With RPBE, we obtain for a sheet of Ge2TeSe (uniaxial strain of +2% parallel to the shortest primitive vector) a computed direct band gap of 0.951 eV. Calculations on SnMgGe2O4 (Cm) with HSE06@PBE yield a computed direct band gap of 2.134 eV. With HSE06@PBE, we obtain for LaY3O6 (R3) (-1.2% biaxial strain in the (0001) plane) a computed direct band gap of 6.482 eV. With rSCAN, we obtain for AgKO (I4/mmm) a computed direct band gap of 1.944 eV. With revPBE+D3(BJ), we obtain for SnMgO2 (P21/m) (-1% uniaxial strain parallel to [010]) a computed direct band gap of 2.141 eV. Calculations on rhombohedral NaAsF6 (R-3) with SCAN yield a computed direct band gap of 6.156 eV. With PBE+U, we obtain for SnPbO3 (Pm-3m) (constrained to the PbTiO3 lattice) a computed direct band gap of 3.059 eV. Experiment gives unstrained SnPbO3 (Fd-3m) a band gap of 2.8 eV (powder, UV-vis diffuse reflectance). With GW (G0W0@PBE), we obtain for InScN2 (P3m1) (on the lattice of InAlN2) a computed direct band gap of 2.761 eV. With PBEsol+D3(BJ), we obtain for AlS (P63mc) (constrained to the GaS lattice) a computed direct band gap of 2.262 eV. Calculations on 8H-SiC (P63mc) (-0.75% uniaxial strain along [11-20]) with r²SCAN yield a computed direct band gap of 3.245 eV. Measurements on unstrained SiC (3C, F-43m) find a smallest direct gap of 6.0 eV (298 K). Calculations on Ba2ZrTiO6 (P4/mmm) (+3% uniaxial strain along [110]) with RPBE yield a computed direct band gap of 2.181 eV. With HSE06@PBE, we obtain for ZnHgPI (Pmm2) (biaxially strained by -1% in the (001) plane) a computed direct band gap of 2.076 eV. With HSE06@PBE, we obtain for corderoite (Hg3S2Cl2) (I213) (at 1 GPa) a computed direct band gap of 3.030 eV. As measured, Hg3S2Cl2 (I213) at ambient pressure has an optical gap of 3.2 eV. Calculations on YAgSi2O6 (P4/mmm) (pressurized to 4 GPa) with WC yield a computed direct band gap of 4.149 eV. Calculations on SnHfO4 (P2/c) (biaxially strained by -1.2% in the (010) plane) with GGA-PBE yield a computed direct band gap of 3.267 eV. Calculations on AlYO3 (R-3c) (-1.2% uniaxial strain parallel to [0001]) with DFT-LDA yield a computed direct band gap of 5.026 eV.